At the PBEsol level, HfSiC2 (P3m1) (remark: doubtful: it includes the strain energy of another functional's geometry) shows a heat of formation of -0.10 eV per atom. At the PBEsol level, MgNb2O6 (P-421m) (remark: doubtful: it includes the strain energy of another functional's geometry) shows a heat of formation of -2.83 eV per atom. In the lab, MgNb2O6 (Pbcn) shows a formation enthalpy of -2576 kJ/mol (powder, DSC heat of reaction of MgO with Nb2O5). According to PBE+D4, C₃GaInN₆ (R3c, rhombohedral) (remark: doubtful: it includes the strain energy of another functional's geometry) has a heat of formation of -0.02 eV per atom. At the PET-MAD-S 1.6+D3(BJ) (machine-learned potential) level, CuPt-ordered In2PAs (R3m) shows a heat of formation of -0.36 eV per atom. At the PBEsol level, HfN₄Si₂ (R3m, rhombohedral) (remark: doubtful: it includes the strain energy of another functional's geometry) shows a heat of formation of -1.03 eV per atom. According to LDA, O₄TiZr (Pc, monoclinic) (remark: doubtful: it includes the strain energy of another functional's geometry) has a heat of formation of -3.61 eV per atom. Experiment gives O4TiZr (alloy, Pbcn) a formation enthalpy of -2024 kJ/mol (298.15 K, oxide-melt solution calorimetry). At the PBEsol+D3 level, luzonite-type InGa3P4 (P-43m) shows a heat of formation of -0.33 eV per atom. According to LDA, Cl₆CsPdRb (F-43m, cubic) (remark: doubtful: it includes the strain energy of another functional's geometry) has a heat of formation of -1.51 eV per atom. According to SevenNet-l3i5 (machine-learned potential), Li2BiSbO6 (R3) has a heat of formation of -1.44 eV per atom. According to rSCAN, In2Sc2Se3Te3 (Imm2) (remark: doubtful: it includes the strain energy of another functional's geometry) has a heat of formation of -0.90 eV per atom. According to PBE, AsGaInP (P3m1, trigonal) (remark: doubtful: it includes the strain energy of another functional's geometry) has a heat of formation of -0.28 eV per atom. At the SevenNet-l3i5 (machine-learned potential) level, ScYO3 (R3c) shows a heat of formation of -3.52 eV per atom. At the MACE-MPA-0 (machine-learned potential) level, Co₂Si₂TiV (Pmn2₁, orthorhombic) shows a heat of formation of -0.73 eV per atom. According to PBE, Al₂InO₆Sc (Cm, monoclinic) (remark: doubtful: it includes the strain energy of another functional's geometry) has a heat of formation of -2.61 eV per atom. At the PBE level, CsTlSnF6 (P3m1) shows a heat of formation of -2.51 eV per atom. At the RPBE level, GeO₆S₂ (P2₁/c, monoclinic) (remark: doubtful: it includes the strain energy of another functional's geometry) shows a heat of formation of -0.97 eV per atom.